Task: estimate the r2SCAN result for Pd2CuAg5 (space group P4/mmm).
Answer: heat of formation -0.1 eV per atom

Task: estimate the r2SCAN result for GdNiAl (space group P-62m).
Answer: heat of formation -0.5 eV per atom

Q: What does r2SCAN give for WB2P4 (space group P6_3mc)?
A: The heat of formation is -0.4 eV per atom.

Q: What does r2SCAN give for L12 scandium trialuminide?
A: The heat of formation is -0.5 eV per atom.
When ScAl3 (Pm-3m) is measured, the formation enthalpy is -174 kJ/mol (L12 ordered cubic, 300 K).